{"formula": "cubic Si₅Ge₃", "sg": "P4̄3m, no. 215", "case": "at a pressure of 1 GPa", "xc": "GFN1-xTB (tight binding)", "remark": "without LO-TO splitting", "ω_max(Γ) [1/cm]": 422}
{"formula": "tetragonal GdRu₂Ge₂", "sg": "I4/mmm, no. 139", "measured": "a = 4.232, c = 9.88 Å (single crystal, 300 K, single-crystal X-ray diffraction)", "xc": "PBEsol", "D_calc [g/cm^3]": 9.592, "mean nearest-neighbour distance [Å]": 2.581, "cell length a [Å]": 4.212, "unit cell dimension c [Å]": 9.848, "average of the 5 shortest interatomic distances from the Ge site [Å]": 2.444}
{"formula": "trigonal ZrWMo₂N₄", "sg": "P3̄m1, no. 164", "case": "(112̄0) biaxial strain, ε∥ = -1.5%, ε⊥ = 0", "xc": "PBE", "mean nearest-neighbour distance [Å]": 2.165, "minimum distance from N to its nearest neighbors [Å]": 2.140, "maximum distance from N to its first-shell neighbors [Å]": 2.278}
{"formula": "trigonal TaWCrC", "sg": "P3̄m1, no. 164", "case": "P3̄m1 ordering, 0% unlike pairs", "xc": "LDA", "computed band gap [eV]": 0.00}
{"formula": "cubic Y₄OsCo₆Sn₆", "sg": "Im3̄m, no. 229", "xc": "PBE", "cell length a [Å]": 8.583}
{"formula": "WMoS2Se2", "sg": "Pm", "measured": "WMoS2Se2 (alloy, P63/mmc): optical gap = 1.74 eV (nanostructure, UV-Vis absorbance)", "xc": "GFN1-xTB (tight binding)", "remark": "doubtful: it relaxed to a cell whose proportions differ from the given one's by over 8%", "computed band gap [eV]": 1.19}
{"formula": "trigonal In₂Ag₄Cl₅Br", "sg": "P3m1, no. 156", "xc": "PBE", "directional harmonic mean hole mass ⟨1/mh*⟩⁻¹ [m_0]": 1.076}
{"formula": "orthorhombic ZrTi₃S₈", "sg": "Cmmm, no. 65", "xc": "PBEsol", "remark": "doubtful: it includes the strain energy of another functional's geometry", "E_f [eV atom⁻¹]": -1.29}
{"formula": "rhombohedral B₆AlP₇", "sg": "R3m, no. 160", "xc": "revPBE+D3(BJ)", "V/N [Å³ per atom]": 12.1}
{"formula": "tetragonal RbLaSn₂S₆", "sg": "P4/mmm, no. 123", "xc": "PBE", "V/N [Å³ per atom]": 26.2}
{"formula": "tetragonal GaN₅O₁₄", "sg": "I4̄, no. 82", "case": "+1.5% (001) biaxial strain", "measured": "unstrained GaN5O14 (C2): volume = 12.78 Å³/atom (173 K, diffraction)", "xc": "rev-vdW-DF2", "V/N [Å³ per atom]": 12.7}
{"formula": "hexagonal Mo₃Co₃Ge₂Si", "sg": "P6̄, no. 174", "xc": "PET-OMat-S (machine-learned potential)", "V/N [Å³ per atom]": 13.2}
{"formula": "trigonal Al₃P₂As", "sg": "P3m1, no. 156", "case": "ε_[0001] = -1.5%, uniaxial", "xc": "MS2", "computed band gap [eV]": 1.76}
{"formula": "Si5CGe4", "sg": "I-4m2", "xc": "PBE", "cell length a [Å]": 3.776, "unit cell dimension c [Å]": 26.91, "D_calc [g/cm^3]": 3.834, "mean nearest-neighbour distance [Å]": 2.297, "minimum distance from Ge to its nearest neighbors [Å]": 2.370, "maximum distance from Ge to its first-shell neighbors [Å]": 2.378}
{"formula": "tetragonal Rb₂ScAgCl₆", "sg": "P4/mmm, no. 123", "case": "ε_[110] = +2%, uniaxial", "xc": "PBEsol", "mean lateral strain ε_lat [%]": -0.416}
{"formula": "tetragonal MgZn₃O₄", "sg": "P4̄m2, no. 115", "case": "+4.5% [110] uniaxial strain, lateral dimensions fixed", "xc": "PBEsol", "lowest ω_opt(Γ) (< 0 if imaginary) [1/cm]": 104.4}
{"formula": "tetragonal Sn₂SSe", "sg": "P4/mmm, no. 123", "case": "ε_[100] = -0.8%, uniaxial", "xc": "PBEsol", "lowest ω_opt(Γ) (< 0 if imaginary) [1/cm]": -61.45}
{"formula": "cubic ruthenium monosilicide", "sg": "F4̄3m, no. 216", "measured": "RuSi (P213): band gap = 0.31 eV (activated resistivity)", "xc": "LDA", "computed minimum direct band gap [eV]": 0.470}
{"formula": "rhombohedral boron subphosphide", "sg": "R3̄m, no. 166", "case": "+1% (101̄0) biaxial strain", "xc": "CHGNet 0.3.0 (machine-learned potential)", "V/N [Å³ per atom]": 8.9}
{"formula": "Li2TaSbO6", "sg": "R3", "xc": "LDA", "directional harmonic mean hole mass ⟨1/mh*⟩⁻¹ [m_0]": 1.892, "isotropic shear modulus μ (Hill approximation) [GPa]": 107.9, "modulus of elasticity (Hill average) [GPa]": 261.1, "C11 [GPa]": 271.4, "C12 [GPa]": 54.22}
{"formula": "monoclinic HfCo₂GeSi₄", "sg": "Pm, no. 6", "xc": "SevenNet-0 (machine-learned potential)", "lowest ω_opt(Γ) (< 0 if imaginary) [1/cm]": 72.81}
{"formula": "Pb2CGe", "sg": "P-4m2", "xc": "PBEsol", "density of states N(E) averaged over approximately EF ± 0.2 eV [states/eV per atom]": 0.317, "C11 [GPa]": 63.06, "C12 [GPa]": 63.69, "C13 [GPa]": 49.54, "C33 [GPa]": 65.29, "C44 [GPa]": 23.14}
{"formula": "orthorhombic Ge₂ZrTiO₆", "sg": "Pmm2, no. 25", "xc": "MACE-MPA-0 (machine-learned potential)", "V/N [Å³ per atom]": 13.8}
{"formula": "cubic tin ditelluride", "sg": "Pa3̄, no. 205", "xc": "r2SCAN", "V/N [Å³ per atom]": 36.6}